First-principles data

DFT-r2SCAN gives CaNi₂Zn₅ [Immm, orthorhombic] an absorption cross section per particle volume (C_abs/V) for a small sphere immersed in water, 400 to 700 nm of 19 μm²/μm³ and an absorption cross section per particle volume (C_abs/V) for a small sphere immersed in water, 700 to 1350 nm of 3.3 μm²/μm³.
r2SCAN+rVV10 predicts that CsInH [R3̄m, rhombohedral] has a Cs 5p electron count per atom (filled states) of 5.9, a DOS-weighted average of E − EF over occupied Cs 5p states of -10.26 eV, an In 5s electron count per atom (filled states) of 1.2, a DOS-weighted average of E − EF over occupied In 5s states of -5.38 eV, an In 5p electron count per atom (filled states) of 2.2 and a DOS-weighted average of E − EF over occupied In 5p states of -2.30 eV.
DFT-r2SCAN gives Sc3NiAl2C [Fd-3m] a density of states at the Fermi energy of 0.36 per eV per atom.
DFT-r2SCAN gives Fe5Ge [Cmmm] a Fe 3d electron count per atom (filled states) of 6.8, a DOS-weighted average of E − EF over occupied Fe 3d states of -2.68 eV, a Ge 4s electron count per atom (filled states) of 1.5, a DOS-weighted average of E − EF over occupied Ge 4s states of -9.85 eV, a Ge 4p electron count per atom (filled states) of 3.3 and a DOS-weighted average of E − EF over occupied Ge 4p states of -4.62 eV.
r2SCAN+U shifted to the HSE06 gap gives K₄U₃PuO₁₂ [Im3̄m, cubic] a static refractive index n(0) of 2.05, an electronic contribution to the dielectric constant of 4.20, an index of refraction at 589 nm of 2.11, a threshold energy for direct absorption of 1 per micrometer of 3.49 eV, a calculated onset–gap separation (E_onset − E_gap) of 1.29 eV and a threshold energy for direct absorption of 10 per micrometer of 4.22 eV.
DFT-r2SCAN predicts that Mg₃PdGa [Pm, monoclinic] has a Drude plasma energy ħΩ_p of 4.87 eV, a Fermi velocity vF (rms) of 7.72 ×10⁵ m/s, a ρ0λ product of 17.0 ×10⁻¹⁶ Ω m², an ωp,min of 4.21 eV, a maximum plasma frequency of 5.61 eV and a resistivity scaling figure of merit ρλ for the best axis of 14.0 ×10⁻¹⁶ Ω m².
DFT-r2SCAN predicts that Mg₁₄ZrBi [Amm2, orthorhombic] has a calculated band-gap energy (incl. SOC) of 0.00 eV.
r2SCAN+rVV10 gives K₃Ba₂PaS₆ [C2/m, monoclinic] a density-of-states mass of conduction electrons of 19 m0, a conduction band effective density of states Nc at room temperature of 2.2e+21 cm⁻³, a CB1–CB2 separation of 0.16 eV, a hole mass of 2.5 m0, a hole DOS effective mass of 5.5 m0 and a valence band effective density of states Nv at room temperature of 3.3e+20 cm⁻³.
DFT-r2SCAN gives Al₂(CN₂)₃ [R3̄c, rhombohedral] an electron band mass of 1.00 m0.
DFT-r2SCAN predicts that YScIn₂ [Pmmm, orthorhombic] has a density of states at the Fermi energy of 0.55 per eV per atom.
DFT-r2SCAN gives Ta₃WMo₂ [P4/mmm, tetragonal] a dip position in the reflection spectrum of 490 nm and a reflectivity at the dip wavelength of 47 %.
DFT-HSE06 predicts that Rh₂Pt₈Zn [C2/m, monoclinic] has a calculated band gap Eg of 0.00 eV.
DFT-r2SCAN predicts that CrIrAl₂ [Fm3̄m, cubic] has a dip position in the reflection spectrum of 520 nm and a reflectivity at the dip wavelength of 38 %.
r2SCAN+rVV10 gives Ba₂BiScS₅ [Cmc2₁, orthorhombic] a Ba 5p electron count per atom (filled states) of 6.0, an occupied Ba 5p band center relative to the valence band maximum of -12.73 eV, a Bi 6s electron count per atom (filled states) of 1.9, an occupied Bi 6s band center relative to the valence band maximum of -10.51 eV, a Bi 6p electron count per atom (filled states) of 2.2 and a Sc 3d electron count per atom (filled states) of 1.6.
DFT-r2SCAN predicts that LuGeO3Cl [C2/m] has a Ge–O nearest-neighbor distance of 1.82 Å, a Lu–O nearest-neighbor distance of 2.13 Å and a Lu–Cl nearest-neighbor distance of 2.78 Å.
r2SCAN shifted to the HSE06 gap gives quicklime [P6₃/mmc, hexagonal] a static refractive index n(0) of 1.75, an electronic contribution to the dielectric constant of 3.05, an index of refraction at 589 nm of 1.78, a long-wavelength birefringence of 0.018, a birefringence at 589 nm of 0.020 and an Abbe number Vd of 36. As measured, CaO (Fm-3m) has a refractive index of 1.82 and an electronic permittivity of 3.27.